Computed values

C54 titanium disilicide, (010)-plane biaxial strain: +1.5% / DFT-r2SCAN / volume: 14.4 Å³/atom [observed: unstrained TiSi2 (Fddd): volume = 14.14 Å³/atom (diffraction)]
monoclinic MgZn$_2$O$_3$ in Cm, no. 8, (001)-plane biaxial strain: +1% / rigid-ion Morse (force field) / volume: 11.8 Å³/atom